Calculated properties

formula, symmetry, theory, cell length a [Å], cell length b [Å], lattice constant c [Å], density ρ [g/cm³], average nearest-neighbor distance ⟨dNN⟩ [Å], conventional unit-cell parameter β [degrees], experimental value
monoclinic Pb7Bi4Se13, "C2/m, no. 12", GGA-PBEsol, 14.00, 4.206, 23.44, 8.029, 2.890, 96.73, "a = 13.991, b = 4.262, c = 23.432 Å (300 K, on the paper's own axes), density = 8.06 g/cm³ (monoclinic, single crystal, 100 K, X-ray density)"